Simulation summary

PBE+D3(BJ) gives trigonal GeSSe [P3m1] a shear modulus (VRH average) of 22.67 GPa, a VRH-averaged elastic modulus E of 57.20 GPa, a single-crystal elastic constant C11 of 129.0 GPa, a single-crystal elastic constant C12 of 43.25 GPa, a single-crystal elastic constant C13 of 16.60 GPa and a single-crystal elastic constant C33 of 34.12 GPa.
PET-OMAD-S (machine-learned potential) predicts that cubic MgAuSn [F4̄3m] (at the lattice parameters of MgCuSn) has a shear modulus (VRH average) of 38.00 GPa, a VRH-averaged elastic modulus E of 104.0 GPa, a single-crystal elastic constant C11 of 175.5 GPa, a single-crystal elastic constant C12 of 109.9 GPa, a single-crystal elastic constant C44 of 41.92 GPa and a νH of 0.368.
PBEsol gives hexagonal AlN [P6₃/mmc] (starting from the NiAs-type structure) a shear modulus (VRH average) of 184.1 GPa, a VRH-averaged elastic modulus E of 439.9 GPa, a total energy per atom referenced to the zinc-blende (B3) structure of 231.1 meV/atom, a νH of 0.195 and an aggregate compressional wave velocity VP of 11.05 km s⁻¹. When AlN (P63mc) is measured, the shear modulus is 130 GPa (polycrystal, ultrasonic), the Poisson's ratio is 0.24 (ceramic) and the longitudinal speed of sound is 10.92 km/s (single crystal, average of measured single-crystal elastic constants). When AlN (hexagonal, P63mc) is measured, the Young's modulus is 350 GPa (ceramic, approximate).
MACE-MPA-0 (machine-learned potential) predicts that Ca4PSbO [Amm2] (Amm2 order with 67% unlike pairs) has a shear modulus (VRH average) of 32.31 GPa, a VRH-averaged elastic modulus E of 79.88 GPa, a maximum zone-centre phonon frequency ω_max of the modelled cell of 421.2 cm⁻¹ and a total energy with respect to the I4mm-ordered phase of 16.43 meV/atom.
r2SCAN predicts that cubic BaTiO3 [Pm-3m] has a shear modulus (VRH average) of 119.3 GPa, a VRH-averaged elastic modulus E of 293.0 GPa, a single-crystal elastic constant C11 of 312.5 GPa, a single-crystal elastic constant C12 of 112.8 GPa and a single-crystal elastic constant C44 of 134.4 GPa. In the lab, it shows a Young's modulus of 120 GPa (cubic, ceramic, above Tc), a C11 of 214 GPa (cubic), a C12 of 140 GPa (cubic) and a C44 of 108 GPa (cubic, single crystal, paraelectric phase). In the lab, BaTiO3 (tetragonal, P4mm) shows a shear modulus of 67 GPa (polycrystal, 293 K, isotropic average from single-crystal data).
Stillinger-Weber (force field) predicts that trigonal ordered Cd₀.₅Hg₀.₅Te [P3m1] has a shear modulus (VRH average) of 17.09 GPa, a VRH-averaged elastic modulus E of 45.21 GPa, a single-crystal elastic constant C11 of 66.63 GPa, a single-crystal elastic constant C12 of 31.95 GPa, a single-crystal elastic constant C13 of 28.83 GPa and a single-crystal elastic constant C33 of 69.61 GPa.
MACE-MPA-0 (machine-learned potential) gives orthorhombic Nb₃Hf₂C₂N₃ [Imm2] a shear modulus (VRH average) of 78.14 GPa, a VRH-averaged elastic modulus E of 215.1 GPa, a νH of 0.377, an aggregate compressional wave velocity VP of 6.223 km s⁻¹, a transverse elastic wave velocity in the polycrystal of 2.770 km s⁻¹ and a Debye characteristic temperature from elastic data of 412.9 K.
SevenNet-l3i5 (machine-learned potential) predicts that cubic Na₃CaBiSe₄ [P4̄3m] has a shear modulus (VRH average) of 6.59 GPa, a VRH-averaged elastic modulus E of 18.30 GPa, a single-crystal elastic constant C11 of 40.57 GPa, a single-crystal elastic constant C12 of 20.75 GPa, a single-crystal elastic constant C44 of 4.99 GPa and a νH of 0.389.
MACE-MPA-0 (machine-learned potential) predicts that tetragonal Cs₂PbSnCl₆ [P4/mmm] has a shear modulus (VRH average) of 10.62 GPa, a VRH-averaged elastic modulus E of 27.53 GPa, a single-crystal elastic constant C11 of 48.68 GPa, a single-crystal elastic constant C12 of 9.17 GPa, a single-crystal elastic constant C13 of 9.69 GPa and a single-crystal elastic constant C33 of 47.69 GPa.
PET-OMat-S+D3(BJ) (machine-learned potential) gives monoclinic ordered InTe₀.₂₅Se₀.₃₇₅S₀.₃₇₅ [Cm] a shear modulus (VRH average) of 12.29 GPa, a VRH-averaged elastic modulus E of 31.93 GPa and a νH of 0.298.
PBE gives rock-salt LaN [Fm-3m] a shear modulus (VRH average) of 67.39 GPa, a VRH-averaged elastic modulus E of 170.9 GPa, a single-crystal elastic constant C11 of 205.0 GPa, a single-crystal elastic constant C12 of 81.69 GPa, a single-crystal elastic constant C44 of 71.52 GPa and a νH of 0.268.
PBE+D3(BJ) gives trigonal SnTi₂S₆ [P3̄m1] a shear modulus (VRH average) of 28.18 GPa, a VRH-averaged elastic modulus E of 68.80 GPa, a single-crystal elastic constant C11 of 142.9 GPa, a single-crystal elastic constant C12 of 31.53 GPa, a single-crystal elastic constant C13 of 11.67 GPa and a single-crystal elastic constant C33 of 42.27 GPa.
MACE-MPA-0 (machine-learned potential) gives cubic Pb₂MgMoO₆ [Fm3̄m] a shear modulus (VRH average) of 57.56 GPa, a VRH-averaged elastic modulus E of 150.7 GPa, a total energy with respect to the I4/m structure of 11.84 meV/atom, a νH of 0.309, an aggregate compressional wave velocity VP of 5.095 km s⁻¹ and a transverse elastic wave velocity in the polycrystal of 2.678 km s⁻¹.
PET-OMAD-S (machine-learned potential) gives cubic ordered AlAs₀.₇₅P₀.₂₅ [P4̄3m] a shear modulus (VRH average) of 37.24 GPa, a VRH-averaged elastic modulus E of 95.07 GPa, a single-crystal elastic constant C11 of 103.7 GPa, a single-crystal elastic constant C12 of 54.37 GPa, a single-crystal elastic constant C44 of 49.08 GPa and a νH of 0.276.
SevenNet-l3i5 (machine-learned potential) gives rhombohedral ordered Mg₀.₅Zn₀.₅SiO₃ [R3] a shear modulus (VRH average) of 91.51 GPa, a VRH-averaged elastic modulus E of 235.8 GPa, a single-crystal elastic constant C11 of 398.0 GPa, a single-crystal elastic constant C12 of 151.3 GPa, a single-crystal elastic constant C13 of 73.89 GPa and a single-crystal elastic constant C33 of 308.9 GPa.
SevenNet-0 (machine-learned potential) gives monoclinic Al₃PAsSb [Cm] a shear modulus (VRH average) of 27.87 GPa, a VRH-averaged elastic modulus E of 73.76 GPa, a νH of 0.324, an empirical Vickers hardness estimate of 4.208 GPa, an aggregate compressional wave velocity VP of 5.508 km s⁻¹ and a transverse elastic wave velocity in the polycrystal of 2.813 km s⁻¹.
MACE-MPA-0 (machine-learned potential) predicts that half-Heusler ScNiSb [F-43m] has a shear modulus (VRH average) of 66.50 GPa, a VRH-averaged elastic modulus E of 168.3 GPa, a single-crystal elastic constant C11 of 208.5 GPa, a single-crystal elastic constant C12 of 75.07 GPa, a single-crystal elastic constant C44 of 66.37 GPa and a νH of 0.265.
PBEsol predicts that tetragonal BaCa₂PAs [P4mm] has a shear modulus (VRH average) of 8.96 GPa, a VRH-averaged elastic modulus E of 24.42 GPa, a single-crystal elastic constant C11 of 55.21 GPa, a single-crystal elastic constant C12 of 11.14 GPa and a single-crystal elastic constant C13 of 23.17 GPa.
PET-MAD-S 1.6 (machine-learned potential) gives monoclinic ordered Ge₂.₅Sn₀.₅N₄ [Pm] a shear modulus (VRH average) of 67.14 GPa and a VRH-averaged elastic modulus E of 176.1 GPa.
PET-OMat-S (machine-learned potential) predicts that monoclinic Co₃Ni₅Si₃Ge [Pm] has a shear modulus (VRH average) of 75.67 GPa, a VRH-averaged elastic modulus E of 201.0 GPa, a νH of 0.328, an aggregate compressional wave velocity VP of 6.144 km s⁻¹, a transverse elastic wave velocity in the polycrystal of 3.106 km s⁻¹ and a Debye characteristic temperature from elastic data of 465.2 K.
LDA gives HgTe [F-43m] a shear modulus (VRH average) of 14.86 GPa, a VRH-averaged elastic modulus E of 40.36 GPa, a single-crystal elastic constant C11 of 58.29 GPa, a single-crystal elastic constant C12 of 41.91 GPa, a single-crystal elastic constant C44 of 22.13 GPa and a νH of 0.358. As measured, it has a shear modulus of 14.7 GPa, a Young's modulus of 39.4 GPa (290 K, Hill average from single-crystal stiffnesses), a C11 of 54.8 GPa (zincblende, 290 K), a C12 of 38.1 GPa (zincblende, 290 K), a C44 of 21.23 GPa (sphalerite, 300 K) and a Poisson's ratio of 0.35 (290 K, Hill average from single-crystal stiffnesses).
MACE-MPA-0 (machine-learned potential) gives fluorite-type SnO₂ [Fm3̄m] a shear modulus (VRH average) of 72.04 GPa, a VRH-averaged elastic modulus E of 195.2 GPa, a single-crystal elastic constant C11 of 534.6 GPa, a single-crystal elastic constant C12 of 68.10 GPa, a single-crystal elastic constant C44 of 23.49 GPa and a νH of 0.354. As measured, SnO2 (P42/mnm) has a shear modulus of 101.8 GPa (single crystal, average of measured elastic constants), a Young's modulus of 233 GPa and a Poisson's ratio of 0.29 (298 K).
PET-OMat-S (machine-learned potential) predicts that trigonal FeIr₃Ni₂ [P3m1] has a shear modulus (VRH average) of 119.8 GPa, a VRH-averaged elastic modulus E of 312.9 GPa, a single-crystal elastic constant C11 of 474.8 GPa, a single-crystal elastic constant C12 of 176.6 GPa, a single-crystal elastic constant C13 of 172.7 GPa and a single-crystal elastic constant C33 of 436.5 GPa.
MACE-MPA-0 (machine-learned potential) predicts that Hf3Co3GeSi2 [P-6] has a shear modulus (VRH average) of 92.52 GPa, a VRH-averaged elastic modulus E of 238.4 GPa, a single-crystal elastic constant C11 of 284.6 GPa, a single-crystal elastic constant C12 of 128.5 GPa, a single-crystal elastic constant C13 of 148.3 GPa and a single-crystal elastic constant C33 of 269.3 GPa.
PET-OMAD-S (machine-learned potential) predicts that rhombohedral B₅P₃Sb₂ [R3m] has a shear modulus (VRH average) of 95.36 GPa, a VRH-averaged elastic modulus E of 231.4 GPa, a single-crystal elastic constant C11 of 271.5 GPa, a single-crystal elastic constant C12 of 69.64 GPa, a single-crystal elastic constant C13 of 56.10 GPa and a single-crystal elastic constant C33 of 303.9 GPa.
MEAM (force field) gives monoclinic MnFe₂Ni₃ [C2/m] a shear modulus (VRH average) of 64.19 GPa, a VRH-averaged elastic modulus E of 171.5 GPa, a νH of 0.336, an aggregate compressional wave velocity VP of 5.615 km s⁻¹, a transverse elastic wave velocity in the polycrystal of 2.793 km s⁻¹ and a Debye characteristic temperature from elastic data of 413.1 K.
PBEsol predicts that PbZrO3 [Pm-3m] (at 5 GPa) has a shear modulus (VRH average) of 87.60 GPa, a VRH-averaged elastic modulus E of 228.0 GPa, a single-crystal elastic constant C11 of 367.4 GPa, a single-crystal elastic constant C12 of 103.1 GPa and a single-crystal elastic constant C44 of 66.13 GPa. In experiments on PbZrO3 (cubic perovskite, Pm-3m) at ambient pressure, the C11 is 180 GPa (single crystal, paraelectric phase, just above Tc, slightly clamped, Brillouin light scattering) and the C44 is 62.6 GPa (single crystal, paraelectric phase, close to the antiferroelectric transition temperature, Brillouin light scattering).
MACE-MPA-0 (machine-learned potential) predicts that monoclinic ordered Mg₀.₅Zn₀.₅SnO₂ [Pm] has a shear modulus (VRH average) of 19.87 GPa, a VRH-averaged elastic modulus E of 51.87 GPa, a νH of 0.305, an aggregate compressional wave velocity VP of 3.693 km s⁻¹, a transverse elastic wave velocity in the polycrystal of 1.954 km s⁻¹ and a Debye characteristic temperature from elastic data of 260.2 K.
MACE-MPA-0 (machine-learned potential) predicts that trigonal ordered Sn₀.₂₅Ge₀.₃₇₅Si₀.₃₇₅ [P3m1] has a shear modulus (VRH average) of 30.94 GPa, a VRH-averaged elastic modulus E of 79.59 GPa, a single-crystal elastic constant C11 of 101.3 GPa, a single-crystal elastic constant C12 of 45.56 GPa, a single-crystal elastic constant C13 of 34.78 GPa and a single-crystal elastic constant C33 of 126.9 GPa.
PET-OMat-S (machine-learned potential) predicts that cubic Fe [Fm3̄m] has a shear modulus (VRH average) of 99.92 GPa, a VRH-averaged elastic modulus E of 229.4 GPa, a single-crystal elastic constant C11 of 168.7 GPa, a single-crystal elastic constant C12 of 78.70 GPa, a single-crystal elastic constant C44 of 169.1 GPa and a νH of 0.148. When Fe (Im-3m) is measured, the shear modulus is 81.4 GPa (293 K) and the Young's modulus is 197 GPa (298 K). When Fe (α) is measured, the Poisson's ratio is 0.29 (298 K, isotropic solid).
PBEsol predicts that CuAlC2O6 [R-3] has a shear modulus (VRH average) of 24.81 GPa, a VRH-averaged elastic modulus E of 69.21 GPa, a single-crystal elastic constant C11 of 262.0 GPa, a single-crystal elastic constant C12 of 89.79 GPa and a single-crystal elastic constant C13 of 59.85 GPa.
SevenNet-0 (machine-learned potential) predicts that trigonal PtZnSb₂ [P3̄m1] has a shear modulus (VRH average) of 12.21 GPa, a VRH-averaged elastic modulus E of 34.54 GPa, a single-crystal elastic constant C11 of 79.49 GPa, a single-crystal elastic constant C12 of 64.03 GPa, a single-crystal elastic constant C13 of 47.46 GPa and a single-crystal elastic constant C33 of 130.6 GPa.